Simulation summary

According to vdW-DF3-opt2, TiNbVW (F-43m) has a lowest optical phonon at the zone centre (negative if imaginary) of 164.6 cm⁻¹. At the r2SCAN meta-GGA level, Ba2Ir2Zn (R-3m) shows a lowest optical phonon at the zone centre (negative if imaginary) of 21.84 cm⁻¹. At the r²SCAN+D3(BJ) level, cinnabar (mercury(II) sulfide) (ε$_{biax}$ = +1.6% in the (11-20) plane, all other strains zero) shows a lowest optical phonon at the zone centre (negative if imaginary) of 35.72 cm⁻¹. At the HSE06 hybrid DFT level, CdSnSeO$_6$ (P312) shows a lowest optical phonon at the zone centre (negative if imaginary) of 112.3 cm⁻¹. According to r2SCAN meta-GGA, BeCdHgTe$_3$ (P3m1) has a lowest optical phonon at the zone centre (negative if imaginary) of 22.62 cm⁻¹, a mean lattice thermal conductivity at 300 K of 1.472 W/(m K), a lattice thermal conductivity across the c axis at 300 K of 1.571 W/(m K), a lattice thermal conductivity along the c axis at 300 K of 1.274 W/(m K) and a mean lattice thermal conductivity at 300 K with a single isotope of each element of 1.482 W/(m K). At the r²SCAN+D4 level, trifluorophosphine sulfide (PSF$_3$) (Pmn2$_1$) shows a lowest optical phonon at the zone centre (negative if imaginary) of 44.33 cm⁻¹, a mean electronic relative permittivity of 2.170 and a long-wavelength refractive index (mean over directions) of 1.473. At the HISS+SOC level, HgCd$_2$Zn$_3$Te$_6$ (P3m1) shows a lowest optical phonon at the zone centre (negative if imaginary) of 20.37 cm⁻¹. According to N12, RbAgO$_2$ (Pmmm) (at the lattice parameters of KAgO$_2$) has a lowest optical phonon at the zone centre (negative if imaginary) of 89.70 cm⁻¹. At the GGA-PBEsol level, V2GaC (P63/mmc) (+3% biaxial strain in the (0001) plane) shows a lowest optical phonon at the zone centre (negative if imaginary) of 99.96 cm⁻¹. According to r²SCAN+D3(BJ), WTiSe$_3$Te (P3m1) (-1.5% biaxial strain parallel to (0001)) has a lowest optical phonon at the zone centre (negative if imaginary) of 14.41 cm⁻¹. In the lab, unstrained GeO2 (P42/mnm) shows an electronic permittivity of 4.4 (along c). In the lab, unstrained GeO2 (amorphous) shows a refractive index of 1.6 (glass). According to GGA-PBEsol, germanium(IV) oxide (GeO$_2$) (Ima2) (uniaxially strained by -1% along [100]) has a lowest optical phonon at the zone centre (negative if imaginary) of 74.51 cm⁻¹, a mean electronic relative permittivity of 2.461 and a long-wavelength refractive index (mean over directions) of 1.569. At the r2SCAN meta-GGA level, In$_3$AlSe$_6$ (R3) (at the lattice parameters of In$_3$AlS$_6$) shows a lowest optical phonon at the zone centre (negative if imaginary) of 52.80 cm⁻¹.